First-principles data

YCuIn3 [I4mm, No. 107] was studied in DFT-LDA, where its density of states within about 0.2 eV of the Fermi energy equals 0.219 states/eV per atom.
Within r2SCAN meta-GGA, RbMgAgTe2 [I-4m2, No. 119] (uniaxial strain ∥ [001]: +1%, transverse dimensions constant) is found to have a total (electronic + ionic) dielectric constant of 11.
Within r2SCAN meta-GGA, Ga9NAs8 [P31m, No. 157] is found to have an atomic volume of 21 Å³/atom.
K2GeCl6 [I4/m, No. 87] (+4.5% [100]/[001] shear strain) was studied in evGW@r2SCAN, where its calculated band gap equals 5.7 eV.
AgMgSn [I4mm, No. 107] was studied in PET-MAD-S 1.6 (machine-learned potential), where its softest optical mode frequency at q = 0 (negative if unstable) equals 56.61 1/cm.
WO3 (tungstia) [P-42_1m, No. 113] ((100)-plane biaxial strain: -2.25%, cell clamped out of plane) was studied in GGA-PBEsol, where its calculated minimum direct band gap equals 1.594 eV. Measurements on unstrained WO3 (P21/c) find a smallest direct gap of 3.5 eV (direct optical gap, photoelectrochemical).
BaZnO2 [P3121] was studied in GGA-PBEsol (remark: without LO-TO splitting), where its highest optical phonon frequency at Γ equals 616 1/cm.
CuZnIn [F-43m, No. 216] (in the PtZnIn lattice) was studied in SG4, where its density of states within about 0.2 eV of the Fermi energy equals 0.350 states/eV per atom and its average electron speed at the Fermi level equals 12.27 10⁵ m/s.
AgNaSn2Cl6 [R3, No. 146] was studied in PET-MAD-S 1.6 (machine-learned potential), where its K_0 equals 10 GPa.
Within PET-OMAD-S+D3(BJ) (machine-learned potential), In2GaAl3P6 [P-4m2, No. 115] (remark: without LO-TO splitting) is found to have a highest optical phonon frequency at Γ of 457 1/cm.
Within DFT-LDA, CoSi (cobalt monosilicide) [Immm, No. 71] (+1.12% [010]/[001] shear strain) is found to have a density of states within about 0.2 eV of the Fermi energy of 0.554 states/eV per atom and an average electron speed at the Fermi level of 3.064 10⁵ m/s.
Within r2SCAN meta-GGA, ZrRuIrIn [I-4m2] is found to have an atomic volume of 17 Å³/atom.
Within BEEF-vdW, Ag2WS4 (silver tetrathiotungstate) [I-42m, No. 121] (remark: doubtful: it relaxed to a cell whose proportions differ from the given one's by over 8%) is found to have a softest optical mode frequency at q = 0 (negative if unstable) of 39.83 1/cm.
Within GGA-PBEsol, Ga3Al2Bi3Sb2 [C2, No. 5] is found to have a formation enthalpy of 0.0 eV per atom.
AgTeF6 [Fm-3m, No. 225] (+1.6% (111) biaxial strain) was studied in r2SCAN meta-GGA, where its cell length a equals 8.616 Å, its volumetric mass density equals 3.633 g cm⁻³, its avg. NN distance r_NN equals 2.029 Å, its minimum distance from F to its nearest neighbors equals 1.988 Å, its distance from F to its farthest first-shell neighbor equals 1.988 Å and its strain along the (111) plane normal equals -2.798 %.
YScCO [P63mc] was studied in MS-B86bl, where its calculated minimum direct band gap equals 1.541 eV.
Within GGA-PBEsol, HgAl4As4Se [R3m, No. 160] (in the HgGa4As4Se lattice) is found to have a softest optical mode frequency at q = 0 (negative if unstable) of 24.00 1/cm.
Within vdW-DF-cx, matlockite-type BaFCl [P4/nmm] (remark: without LO-TO splitting) is found to have a highest optical phonon frequency at Γ of 296 1/cm.
Within GGA-PBEsol, Ti4Ni4In2BiSb [I-4, No. 82] (-1% (001) biaxial strain) is found to have a softest optical mode frequency at q = 0 (negative if unstable) of 91.03 1/cm.
Within r2SCAN+SOC, BaWS4 [I4_1/a, No. 88] is found to have a formation enthalpy of -1.2 eV per atom.
BaCu2Bi2 [P4/nmm, No. 129] was studied in GGA-PBEsol, where its atomic volume equals 25 Å³/atom.
Zr4C2SbS [P-6m2, No. 187] was studied in GGA-PBEsol, where its K_0 equals 162 GPa.
Li2MgZrSe4 [P2/m, No. 10] was studied in PET-OMAD-S+D3(BJ) (machine-learned potential), where its softest optical mode frequency at q = 0 (negative if unstable) equals 64.81 1/cm.
Ba3Ti2O7 [Fmm2, No. 42] (uniaxially strained by -1.5% along [010]) was studied in r2SCAN meta-GGA, where its energy difference ΔE with respect to the unstrained lattice equals 1.584 meV atom⁻¹ and its σ (uniaxial, tension positive) equals -2.376 GPa.
CaZrZnGa [F-43m, No. 216] was studied in MACE-MPA-0 (machine-learned potential) (remark: without LO-TO splitting), where its highest optical phonon frequency at Γ equals 216 1/cm.
Pd2Te2IBr3 [Pm, No. 6] was studied in r2SCAN+D3(BJ), where its calculated band gap equals 0.2 eV.
YPtInAl4 [P4/mmm, No. 123] was studied in MS-B86bl, where its atomic volume equals 19 Å³/atom.
Cu3AsTe2Se2 [C2, No. 5] (uniaxial strain ∥ [001]: +3%, transverse dimensions constant) was studied in r2SCAN meta-GGA, where its density of states within about 0.2 eV of the Fermi energy equals 0.335 states/eV per atom, its energy difference ΔE with respect to the unstrained lattice equals 5.454 meV atom⁻¹ and its σ (uniaxial, tension positive) equals 2.346 GPa.
TiGeO4 [I-4m2] (-1.2% biaxial strain in the (001) plane) was studied in PET-OMAD-S+D3(BJ) (machine-learned potential), where its energy difference ΔE with respect to the unstrained lattice equals 3.028 meV atom⁻¹ and its avg. in-plane stress (+ = tension) equals -3.703 GPa.
Within N12-SX, Hf2SnSTe3Se2 [P1] is found to have a calculated band gap of 0.0 eV.
Within GFN1-xTB (tight binding), TiO2 (titanium(IV) oxide) [Pna2_1, No. 33] (uniaxially strained by -2% along [010]) is found to have an atomic volume of 21 Å³/atom. In experiments on unstrained TiO2 (P42/mnm), the volume is 10.41 Å³/atom (diffraction).
Within DFT-LDA, InAl4N5 [R-3m] (at 12 GPa) is found to have a calculated band gap of 3.2 eV. In experiments on Al0.8In0.2N (alloy, P63mc), the band gap is 4.24 eV (film, along c, 300 K, spectroscopic ellipsometry).